dehydroxylated pyrophyllite (Al₂Si₄O₁₁), nanosheet, 1-layer by vdW-DF-C09 -> theoretical lowest direct bandgap 4.673 eV
TlInF3 (space group I4/mmm), (100) surface, 8.6 Å film by vdW-DF2 -> theoretical lowest direct bandgap 2.691 eV
Rb2K2BeAs2 (space group R-3m), (11-20) surface, 8.5 Å film by HSE06 -> theoretical lowest direct bandgap 0.686 eV
IrGeSe (space group P21) by HSE06 -> theoretical lowest direct bandgap 1.517 eV
orthorhombic ordered Cd₀.₂Zn₀.₈S₀.₆Te₀.₄ (space group #44), (010) slab, 4.1 Å slab by HISS+SOC -> theoretical lowest direct bandgap 2.571 eV
SrSnS2 (space group P21/m), (010) surface, 6.2 Å film by PBEsol+D3(BJ) -> theoretical lowest direct bandgap 0.720 eV
monoclinic ordered W₀.₅Mo₀.₅O₃ (space group #6), nanosheet, 1-layer by GW (G0W0 from r2SCAN) -> theoretical lowest direct bandgap 4.265 eV
orthorhombic Pb₂SnSe₃ (space group #65), (010) slab, 9.1 Å slab by HISS -> theoretical lowest direct bandgap 0.844 eV; vs experiment: Pb2SnSe3 (alloy, Fm-3m): band gap 0.1 eV (film, doped, 2 K, infrared Landau-level magneto-spectroscopy)
orthorhombic InAlS₃ (space group #36), nanosheet, 3L by r2SCAN+D3(BJ) -> theoretical lowest direct bandgap 2.722 eV
triclinic PtTeSe₄ (space group #2), nanosheet, 3L by optB88-vdW -> theoretical lowest direct bandgap 0.428 eV
rhombohedral Cu₂SnCl₆ (space group #146), nanosheet, 2L by HSE06+D3 -> theoretical lowest direct bandgap 2.400 eV
monoclinic Mg₆S₅Se (space group #12), (010) slab, 5.5 Å slab by HSE06 -> theoretical lowest direct bandgap 1.555 eV